Computed values

Pt6AlIn (Fm-3m) by SevenNet-0 (machine-learned potential) → ΔEf -0.52 eV per atom
Ag6NbSbSe6Te2 (R3m) by HSE06 → ΔEf -0.30 eV per atom
scandium cobalt ruthenium carbide Sc₄CoRu₃C₈ (I4̄2m) by r²SCAN+rVV10 → ΔEf -0.25 eV per atom
Zn₂Ca₂S₃O (Pmm2) by r²SCAN+rVV10 (remark: doubtful: it includes the strain energy of another functional's geometry) → ΔEf -1.66 eV per atom
indium zirconium iodide In₂ZrI₆ (R3̄) by mBEEF (remark: doubtful: it includes the strain energy of another functional's geometry) → ΔEf -0.89 eV per atom
intermetallic NiAgIn₂ (Imm2) by PBEsol → ΔEf -0.06 eV per atom
intermetallic ZrRh (Cmcm) by PET-OMAD-S (machine-learned potential) → ΔEf -0.81 eV per atom
intermetallic Sc₃Pt₂Ga₃ (P6̄2m) by PBEsol → ΔEf -0.91 eV per atom
intermetallic LaPdGaAl₂ (Imm2) by PET-MAD-S 1.6 (machine-learned potential) → ΔEf -0.76 eV per atom
scandium manganese lead silicide Sc₂Mn₂PbSi (Imma) by HSE06 → ΔEf -0.41 eV per atom
intermetallic Ca₆ZnAl (I4/mmm) by PET-OMat-S (machine-learned potential) → ΔEf -0.12 eV per atom
SnCd₄Ge₃As₈ (C2) by r2SCAN → ΔEf -0.16 eV per atom
thallium cobalt bismuth chloride TlCoBiCl₆ (P312) by PET-OMat-S (machine-learned potential) → ΔEf -1.05 eV per atom
Pd₃IrGe₂Si₂ (Pm) by PBEsol → ΔEf -0.57 eV per atom
zirconium palladium silicide ZrPd₂Si₂ (Cmc2₁) by GAM (remark: doubtful: it includes the strain energy of another functional's geometry) → ΔEf -0.80 eV per atom
intermetallic Hf₃Sc₃Ru₄Ni₂ (I4/mmm) by r2SCAN → ΔEf -0.69 eV per atom
Ti₃Zr₃GeSi₂ (P6̄2m) by r2SCAN → ΔEf -0.83 eV per atom
Al₂Ga₂PSb₂As (Pmm2) by r2SCAN → ΔEf -0.35 eV per atom
TlRuOCl₄ (C2/m) by rVV10 → ΔEf -0.96 eV per atom
rhodium gallium oxide RhGaO₄ (I4₁md) by LDA (remark: doubtful: it includes the strain energy of another functional's geometry) → ΔEf -1.42 eV per atom
intermetallic TiCo₃Al₂ (P4/mmm) by LDA (remark: doubtful: it includes the strain energy of another functional's geometry) → ΔEf -0.62 eV per atom
intermetallic SmTl₃ (Pm3̄m) by PBEsol → ΔEf -0.34 eV per atom [lab value: formation enthalpy = -37.91 kcal/mol (AuCu3 type, 298 K, DTA)]
ScSb (P63/mmc) by mBEEF (remark: doubtful: it includes the strain energy of another functional's geometry) → ΔEf -1.03 eV per atom [lab value: ScSb (Fm-3m): formation enthalpy = -224 kJ/mol (298 K, direct synthesis calorimetry)]
Li2Y2IBr7 (Cm) by PET-MAD-S 1.6+D3(BJ) (machine-learned potential) → ΔEf -2.14 eV per atom
In₂SeS (Pmn2₁) by revTPSS (remark: doubtful: it includes the strain energy of another functional's geometry) → ΔEf -0.47 eV per atom
lithium tin sulfide Li₂SnS₃ (Cc) by HSE06 → ΔEf -0.99 eV per atom
barium vanadium oxide Ba₃V₄O₁₃ (C2/c) by HSE06 → ΔEf -2.83 eV per atom
Sn₂Ca₂Se₃S (I4/mmm) by r2SCAN → ΔEf -1.38 eV per atom
BaGe₇As₆P₆ (P1̄) by PBEsol → ΔEf -0.15 eV per atom
TiCoAl (P63/mmc) by HSE06 (remark: doubtful: it includes the strain energy of another functional's geometry) → ΔEf -0.33 eV per atom
Co3NiCu2 (P-6m2) by PBEsol → ΔEf 0.06 eV per atom
intermetallic Ta₂Co₂Al (P4/mbm) by OFR2 (remark: doubtful: it includes the strain energy of another functional's geometry) → ΔEf -0.30 eV per atom